Calculated properties

Experimentally, OsP2 (Pnnm) has a = 5.101, b = 5.902, c = 2.918 Å (diffraction, on the paper's own axes). Experimentally, unstrained OsP2 (Pnnm) has a density of 9.531 g/cm³ (300 K). With GGA-PBEsol, we obtain for marcasite-type OsP2 (-1% strain applied along the [100] axis) a unit-cell parameter a of 5.043 angstrom, a lattice parameter b of 5.902 angstrom, a c lattice constant of 2.921 angstrom, a D_calc of 9.631 g cm⁻³, an average nearest-neighbor distance of 2.267 angstrom and a shortest bond length from Os to its first coordination sphere of 2.337 angstrom.
Calculations on W3O5Se4 [Amm2, orthorhombic] (pressure: 0.5 GPa) with rev-vdW-DF2 yield a unit-cell parameter a of 3.747 angstrom, a lattice parameter b of 7.567 angstrom, a c lattice constant of 18.64 angstrom, a D_calc of 5.955 g cm⁻³, an average nearest-neighbor distance of 2.029 angstrom and a shortest bond length from W to its first coordination sphere of 1.742 angstrom.
As measured, NbN (NaCl type, Fm-3m) at ambient pressure has a density of 8.4 g/cm³. As measured, NbN (δ, NaCl type, Fm-3m) at ambient pressure has a = 4.388 Å (N-deficient, NbN0.88-NbN0.98). Calculations on delta-NbN (pressure: 10 GPa) with GGA-PBEsol yield a unit-cell parameter a of 4.341 angstrom, a D_calc of 8.680 g cm⁻³, an average nearest-neighbor distance of 2.171 angstrom and an average nearest-neighbor distance at the 6-coordinate Nb site of 2.171 angstrom.
With rev-vdW-DF2, we obtain for NbSbBr [P-6m2] (-1% biaxial strain in the (0001) plane) a unit-cell parameter a of 3.268 angstrom, a c lattice constant of 15.06 angstrom, a D_calc of 7.021 g cm⁻³, an average nearest-neighbor distance of 2.793 angstrom, a shortest bond length from Br to its first coordination sphere of 2.677 angstrom and a first-shell Br bond distance (max.) of 2.677 angstrom.
Measurements on unstrained GaPO4 (P3121) find a = 4.899, c = 11.034 Å (293 K, diffraction). Measurements on unstrained GaPO4 (trigonal, P3121) find a density of 3.567 g/cm³. With GGA-PBE, we obtain for berlinite-type GaPO4 (ε_biax = +1.5% in the (0001) plane) a unit-cell parameter a of 5.085 angstrom, a c lattice constant of 11.17 angstrom, a D_calc of 3.280 g cm⁻³, an average nearest-neighbor distance of 1.596 angstrom, a shortest bond length from P to its first coordination sphere of 1.547 angstrom and a first-shell P bond distance (max.) of 1.548 angstrom.
Calculations on CdBa2TeS6 [I4/m, tetragonal] with GGA-PBEsol yield a unit-cell parameter a of 6.653 angstrom, a c lattice constant of 11.60 angstrom, a D_calc of 4.575 g cm⁻³, an average nearest-neighbor distance of 2.664 angstrom, a shortest bond length from Te to its first coordination sphere of 2.620 angstrom and a first-shell Te bond distance (max.) of 2.677 angstrom.
When unstrained MgCl2 (R-3m) is measured, the density is 2.325 g/cm³ (298 K). With GGA-PBE, we obtain for MgCl2 [P42/mnm, tetragonal] (ε_biax = +2% in the (001) plane) a unit-cell parameter a of 6.134 angstrom, a c lattice constant of 3.680 angstrom, a D_calc of 2.284 g cm⁻³, an average nearest-neighbor distance of 2.490 angstrom, a shortest bond length from Cl to its first coordination sphere of 2.490 angstrom and a first-shell Cl bond distance (max.) of 2.660 angstrom.
Calculations on AlCuCoTi [P4mm, tetragonal] with GGA-PBE yield a unit-cell parameter a of 2.837 angstrom, a c lattice constant of 6.527 angstrom, a D_calc of 6.236 g cm⁻³ and an average nearest-neighbor distance of 2.523 angstrom.